C2H6ClN5O4 (P-1): theory against experiment

### Volume
| source | value | notes |
|---|---|---|
| r2SCAN+rVV10 | 9.4 Å³/atom | calculated |
| lab | 9.80 Å³/atom | 150 K, diffraction |